First-principles data

According to PBE0, potassium fluoride (KF) (Fm-3m) (remark: of the electrons alone, at long wavelengths) has a refractive index of 1.37 and a birefringence of 0.000. Measurements on it find a refractive index of 1.35 (cubic, at 589 nm).
At the PBE0 level, layered perovskite strontium pyroniobate (Cmc21) (remark: of the electrons alone, at long wavelengths) shows a refractive index of 2.01 and a birefringence of 0.100. In the lab, Sr2Nb2O7 (Cmc21) shows a refractive index of 2.17 (at 589 nm, greatest principal value).
According to revPBE+D3, YAG (Y3Al5O12) (Ia-3d) (remark: of the electrons alone, at long wavelengths) has a refractive index of 1.90 and a birefringence of 0.000. Experimentally, it has a refractive index of 1.82 (garnet, cubic, at 1064 nm).
According to r²SCAN with independent particles and HSE06's gap, at 589 nm, BeAl2O4 (Pnma) (on the r2SCAN structure) has a refractive index of 1.70 and a birefringence of 0.00707. As measured, it has a refractive index of 1.76 (chrysoberyl, cymophane) and a size of the birefringence of 0.009 (chrysoberyl, single crystal, natural gem).
According to r²SCANh, potassium vanadium trioxide (KVO3) (Pbcm) (remark: of the electrons alone, at long wavelengths) has a refractive index of 1.74 and a birefringence of 0.0980. As measured, it has a refractive index of 1.901 (at 589 nm, greatest principal value) and a size of the birefringence of 0.142.
At the revPBE level, Ba3NiTa2O9 (P-3m1) (remark: of the electrons alone, at long wavelengths) shows a refractive index of 2.30 and a birefringence of 0.0101.
According to r²SCAN+rVV10 with independent particles and HSE06's gap, rhombohedral dibismuth tritelluride (R-3m) (on the r2SCAN+rVV10 structure) (remark: at long wavelengths) has a refractive index of 4.97 and a birefringence of 0.236. When it is measured, the refractive index is 9 (at 15000 nm).
According to HSEsol, beryllonite (NaBePO4) (P21/c) (remark: of the electrons alone, at long wavelengths) has a refractive index of 1.55 and a birefringence of 0.00983. When NaBePO4 (P21/c) is measured, the refractive index is 1.558 (beryllonite, at 589 nm, single listed index) and the size of the birefringence is 0.009 (beryllonite, single crystal, at 589 nm).
At the RPBE level, BaSm2ZnO5 (Pnma) (remark: of the electrons alone, at long wavelengths) shows a refractive index of 2.15 and a birefringence of 0.0334.
At the revPBE level, magnesite (MgCO3) (R-3c) (remark: of the electrons alone, at long wavelengths) shows a refractive index of 1.65 and a birefringence of 0.194. Experiment gives it a refractive index of 1.65 (magnesite, at 589 nm, mean of the principal indices) and a size of the birefringence of 0.208 (magnesite, single crystal).
At the HSE06+D3 level, trirutile-type nickel tantalate (remark: D3 may have made this false; of the electrons alone, at long wavelengths) shows a refractive index of 2.19 and a birefringence of 0.103.
According to r²SCANh, wurtzite GaN (P63mc) (remark: of the electrons alone, at long wavelengths) has a refractive index of 2.27 and a birefringence of 0.0318. As measured, GaN (P63mc) has a refractive index of 2.5 (wurtzite, 298 K, near band gap energy).
At the B3LYP level, fluorite-type SrCl2 (Fm-3m) (remark: of the electrons alone, at long wavelengths) shows a refractive index of 1.63 and a birefringence of 0.000. In experiments on it, the refractive index is 1.65 (at 589 nm).
According to revPBE, ZnAl2O4 spinel (Fd-3m) (remark: of the electrons alone, at long wavelengths) has a refractive index of 1.87 and a birefringence of 0.000. When ZnAl2O4 (Fd-3m) is measured, the refractive index is 1.79 (gahnite, at 589 nm, natural mineral).
According to LDA, orthorhombic diantimony triselenide (Pnma) (remark: of the electrons alone, at long wavelengths) has a refractive index of 4.86 and a birefringence of 1.16. Measurements on it find a refractive index of 5.132 (at 633 nm, crystalline state, ellipsometry).
According to PBE0, α-germanium(II) sulfide (remark: of the electrons alone, at long wavelengths) has a refractive index of 2.97 and a birefringence of 0.179. Measurements on it find a refractive index of 3.48 (at 589 nm).
According to PBE+D3, galena (lead monosulfide) (Fm-3m) (remark: of the electrons alone, at long wavelengths) has a refractive index of 4.14 and a birefringence of 0.000. Experimentally, PbS (Fm-3m) has a refractive index of 4.24 (at 1900 nm).
According to RPBE, Be2SiO4 (R-3) (remark: of the electrons alone, at long wavelengths) has a refractive index of 1.69 and a birefringence of 0.0168. As measured, it has a refractive index of 1.654 (phenacite, at 589 nm, single listed index) and a size of the birefringence of 0.016 (phenakite, single crystal, at 589 nm).
According to r²SCAN+D3, zirconium triselenide (ZrSe3) (P21/m) (remark: of the electrons alone, at long wavelengths) has a refractive index of 3.05 and a birefringence of 0.821.
At the r²SCAN level, langasite-type calcium tantalum gallium silicate (on the r2SCAN+D4 structure) (remark: of the electrons alone, at long wavelengths) shows a refractive index of 1.81 and a birefringence of 0.0694.
At the RPBE level, magnesium aluminium oxide spinel (remark: of the electrons alone, at long wavelengths) shows a refractive index of 1.76 and a birefringence of 0.000. In the lab, MgAl2O4 (Fd-3m) shows a refractive index of 1.727 (spinel, mean index).
At the r²SCAN level, scheelite-type calcium wolframate (remark: of the electrons alone, at long wavelengths) shows a refractive index of 1.90 and a birefringence of 0.0111. In the lab, CaWO4 (I41/a) shows a refractive index of 1.92 (at 430 nm) and a size of the birefringence of 0.016 (scheelite, at 589 nm, natural).
According to HSE06+D3, cubic SrTiO3 (Pm-3m) (remark: of the electrons alone, at long wavelengths) has a refractive index of 2.25 and a birefringence of 0.000. In experiments on SrTiO3 (Pm-3m), the refractive index is 2.3853 (at 640 nm). In experiments on SrTiO3 (phase not stated), the size of the birefringence is 0.0024 (single crystal, fully 18O-substituted, approximate low-temperature maximum, under 1.40 kV/cm along [110], rotating analyzer).
At the HSE06+D3 level, 2H-molybdenum(IV) selenide (remark: of the electrons alone, at long wavelengths) shows a refractive index of 3.65 and a birefringence of 1.11. Experimentally, it has a refractive index of 4.22 and a size of the birefringence of 1.44 (layered, uniaxial, at 1550 nm, optically negative, spectroscopic ellipsometry).